Computed values

Within hybrid DFT (HSE06), Ge4 Mg3 Zn5 (space group P-43m) is found to have a calculated band gap of 0.00 eV.
Within DFT (LDA), B3 Ca4 Li1 N6 (space group Im-3m) is found to have an atomic volume of 12.0 Å^3/atom. Measurements on B3 Ca4 Li1 N6 (Im-3m) find a volume of 12.86 Å³/atom (diffraction).
Within hybrid DFT (HSE06), In4 La1 Y1 (space group F-43m) is found to have an E_f of -0.54 eV atom⁻¹.
Au1 Cl2 Li1 (space group I-42d) (at the lattice parameters of LiAgCl2) was studied in PBE0, where its calculated smallest valence-to-conduction band gap at the same k-point equals 3.239 eV.
LaCoAs (space group I41md) (on the lattice of LaRhAs) was studied in hybrid DFT (HSE06), where its min. optical phonon freq. at Γ (imag. as negative) equals 86.56 cm^-1.
Within MACE-MPA-0 (machine-learned potential), PdNi2InSb (space group P3m1) is found to have an atomic volume of 16.8 Å^3/atom.
Within HISS, O4 Pt1 Ru1 (space group Cmmm) (-2.4% biaxial strain parallel to (001)) is found to have an atomic volume of 10.0 Å^3/atom.
Ti4HfRu (space group P4/mmm) was studied in DFT (PBEsol), where its resistivity ρ at 300 K equals 39.5 μΩ·cm.
Within SOGGA, LaAg3Si2 (space group Cmmm) is found to have an E_f of -0.28 eV atom⁻¹.
Within PET-OMAD-S (machine-learned potential), Mg3 O5 Zn2 (space group R-3m) (at a pressure of 2 GPa) is found to have an atomic volume of 9.4 Å^3/atom.
Within DFT (r2SCAN), Lu3AlO (space group Pm-3m) is found to have an atomic volume of 19.1 Å^3/atom.
Mg1 Se4 Te2 Zn5 (space group Cm) was studied in DFT (LDA), where its E_f equals -0.62 eV atom⁻¹.